First-principles data

When orthorhombic LaAu4Ge (space group Cmcm) is calculated with r2SCAN, the ħω_p is 4.04 eV, the vF,rms is 6.46 ×10⁵ m/s, the ρλ is 20.5 ×10⁻¹⁶ Ω m², the smallest principal plasma frequency is 2.91 eV, the largest principal plasma frequency is 4.68 eV and the resistivity × MFP along the best axis is 15.7 ×10⁻¹⁶ Ω m².

We ran r2SCAN+rVV10 on triclinic C5H6F6O2 (space group P1) and found that its cell volume per atom is 9 A^3/atom. Measurements on it find a volume of 9.79 Å³/atom (173 K, diffraction).